Calculations on PdNiSi<sub>2</sub> [Pmn2<sub>1</sub>] with PBEsol yield an atomic volume of 13.3 Å³/atom. Calculations on wurtzite aluminum nitride (-1% uniaxial deformation along [0001]) with PET-OMat-S (machine-learned potential) yield a lowest zone-center optical phonon frequency (negative if imaginary) of 234.3 cm⁻¹. Calculations on rock-salt manganese telluride [Fm-3m] with PBE (remark: not the ground state) yield an atomic volume of 23.9 Å³/atom. In the lab, it shows a volume of 26.73 Å³/atom (diffraction). With r2SCAN, we obtain for GeZr<sub>2</sub>TiO<sub>8</sub> [C2/m] a computed lowest direct band-gap energy E<sub>dir</sub> of 1.951 eV. Calculations on Ba<sub>2</sub>CaTi<sub>3</sub>O<sub>9</sub> [Cmm2] with MACE-MPA-0 (machine-learned potential) yield a shear modulus (VRH average) of 46.49 GPa, an E<sub>VRH</sub> of 116.7 GPa, a VRH Poisson's ratio of 0.256, an aggregate compressional wave velocity V<sub>P</sub> of 5.279 km/s, a v<sub>t</sub> (polycrystal) of 3.025 km/s and an elastic-constant Debye temperature T<sub>D</sub> of 424.1 K. With r2SCAN, we obtain for W4Mo3N7 [P-6m2] (-1.2% biaxial strain in the (11-20) plane) an atomic volume of 10.1 Å³/atom. With r2SCAN, we obtain for zinc-blende SiGe [F-43m] (at 4 GPa) an atomic volume of 20.4 Å³/atom. Calculations on GaInAsSb [R3m] with AM05 yield a computed bandgap of 0.00 eV. With PBE+U, we obtain for Gd2Os2GaB2 [C2/c] an atomic volume of 16.4 Å³/atom. Calculations on simple cubic arsenic with PET-MAD-S 1.6 (machine-learned potential) yield an atomic volume of 20.0 Å³/atom. When As (R-3m) is measured, the volume is 21.52 Å³/atom (299 K, diffraction). Calculations on NaCl-type holmium nitride with PET-OMat-S (machine-learned potential) yield a shear modulus (VRH average) of 126.8 GPa, an E<sub>VRH</sub> of 301.2 GPa, a C<sub>11</sub> of 334.1 GPa, a C<sub>12</sub> of 74.24 GPa, a C<sub>44</sub> of 124.7 GPa and a VRH Poisson's ratio of 0.188. With PBEsol, we obtain for MgZnSi2O6 [R3] (remark: without LO-TO splitting) a maximum zone-center phonon frequency (no LO-TO splitting) of 773 cm⁻¹. Calculations on Cu<sub>3</sub>Al [P4/mmm] (-4.5% uniaxial deformation along [001]) with EAM (force field) yield an E<sub>strain</sub> of 5.663 meV/atom and a uniaxial stress (+ tensile, − compressive) of -3.292 GPa. Calculations on CoAgAlAs [Pm] (-0.75% biaxial strain parallel to (001)) with PBE yield a maximum first-shell bond length around silver of 3.081 angstrom and an ε<sub>⊥</sub> (normal to the (001) plane) of 0.837 %. With GFN1-xTB (tight binding), we obtain for a nanosheet of tungsten diselenide (WSe<sub>2</sub>) a directionally averaged hole effective mass (harmonic mean) of 0.810 m0 and an average in-plane Young's modulus Y<sub>2D</sub> of 106.7 N/m. Calculations on NaAuClBr [R3m] with r2SCAN (remark: doubtful: the gap is so narrow that the bands may be inverted) yield a directionally averaged hole effective mass (harmonic mean) of 0.170 m0. With WC, we obtain for cesium bromide (CsBr) [P6<sub>3</sub>/mmc] a formation energy per atom of -2.07 eV/atom. When CsBr (Pm-3m) is measured, the formation enthalpy is -97.7 kcal/mol (298 K). Calculations on NiMo [P4/mmm] with PBEsol yield an atomic volume of 12.7 Å³/atom. With PBE+D3(BJ), we obtain for Al<sub>4</sub>As<sub>3</sub>Sb [R3m] (-2% biaxial strain parallel to (0001)) a computed bandgap of 0.49 eV. Calculations on FeCo<sub>2</sub>Pt [Fm-3m] with LDA yield a net magnetic moment μ of 1.58 Bohr magnetons per atom. Calculations on CdHgSeTe [P3m1] with HSEsol yield a computed bandgap of 0.20 eV. With LDA, we obtain for In3PAsSb [P3m1] an atomic volume of 28.7 Å³/atom. Calculations on CoPtCu [P3m1] (+1.6% biaxial strain parallel to (0001)) with LDA yield a computed bandgap of 0.00 eV. With MACE-MPA-0 (machine-learned potential), we obtain for In<sub>2</sub>GaAl<sub>2</sub>P<sub>5</sub> [Cm] an atomic volume of 23.0 Å³/atom.